Computed values

With r2SCAN meta-GGA, we obtain for Ca2Au4Zn3Ga (P-4m2) (-3% strain applied along the [110] axis) a cell parameter a of 4.196 angstrom, a lattice parameter c of 11.28 angstrom, a mass density of 9.487 g/cm³, a ⟨dNN⟩ of 2.685 angstrom, a shortest Zn–neighbor distance in the first coordination shell of 2.522 angstrom and a longest Zn bond length in the first coordination shell of 2.629 angstrom.
Calculations on antifluorite magnesium plumbide with DFT-LDA (remark: doubtful) yield a DOS near EF (about ±0.2 eV) of 0.105 states/eV per atom.
With PET-OMat-S (machine-learned potential), we obtain for NbFeIrNi (Pmmm) a min. optical phonon freq. at Γ (imag. as negative) of 144.4 cm⁻¹.
Calculations on Ba2LaTaO6 (R-3) (+1.5% strain applied along the [1-100] axis) with MACE-MPA-0 (machine-learned potential) yield an elastic strain energy of 0.410 meV/atom and a σ (uniaxial, tension positive) of 1.608 GPa.
Calculations on La2PtNi3 (R-3m) (keeping the Ca2PtNi3 lattice) with r²SCAN+rVV10 yield a DOS near EF (about ±0.2 eV) of 0.542 states/eV per atom.
Calculations on cerium monosilicide (Pnma) (-1.6% strain applied along the [010] axis) with DFT (PBEsol) yield a cell parameter a of 8.189 angstrom, a lattice constant b of 3.773 angstrom, a lattice parameter c of 5.720 angstrom, a mass density of 6.321 g/cm³, a ⟨dNN⟩ of 2.709 angstrom and a shortest Ce–neighbor distance in the first coordination shell of 2.983 angstrom. In experiments on CeSi (Pnma), a = 8.301, b = 3.966, c = 5.965 Å (295 K, neutron powder diffraction, on the paper's own axes). In experiments on unstrained CeSi (Pnma), the density is 5.67 g/cm³ (X-ray density).
With r2SCAN meta-GGA, we obtain for Nb6InSn (Pm-3) a DOS near EF (about ±0.2 eV) of 1.440 states/eV per atom.
With r²SCAN+D3(BJ), we obtain for NbV2Sb (Ama2) a cell volume per atom of 15.8 Å³/atom.
Calculations on FeNiCo16 (C2/m) with r2SCAN meta-GGA yield a mass density of 8.979 g/cm³, a ⟨dNN⟩ of 2.465 angstrom, a cell parameter a of 8.242 angstrom, a lattice constant b of 7.451 angstrom, a lattice parameter c of 7.049 angstrom and a lattice angle β of the conventional cell of 115.4 degrees.
With PBEsol+D3, we obtain for GaAl3P2As2 (C2) (remark: doubtful: it includes the strain energy of another functional's geometry) an E − E(Amm2 ordering) of -0.087 meV/atom.
Calculations on C12H12S4 (P21/c) with r²SCAN+D3(BJ) yield a calculated bandgap energy of 1.55 eV.
Calculations on Cu2InAlS2TeSe (P1) with DFT (PBEsol) yield a cell volume per atom of 22.2 Å³/atom.
Calculations on α-iron (-2.4% strain applied along the [111] axis) with DFT-LDA yield an orbital magnetic moment of the most magnetic element of 0.055 μ_B, an elastic strain energy of 8.766 meV/atom and a σ (uniaxial, tension positive) of -10.91 GPa.
With r2SCAN meta-GGA, we obtain for NiZnGe6N6 (Fm-3m) (remark: doubtful) a direction-averaged hole mass mh (harmonic mean) of 0.841 m_0.
With HSE06 hybrid DFT, we obtain for CaLa2Ag6 (P6/mmm) a calculated bandgap energy of 0.00 eV.
Calculations on TiNb2Mn3 (P4/mmm) (+3.6% uniaxial strain along [001], other dimensions held) with r2SCAN meta-GGA (remark: doubtful) yield a ⟨dNN⟩ of 2.647 angstrom, a shortest Ti–neighbor distance in the first coordination shell of 2.652 angstrom and a longest Ti bond length in the first coordination shell of 2.652 angstrom.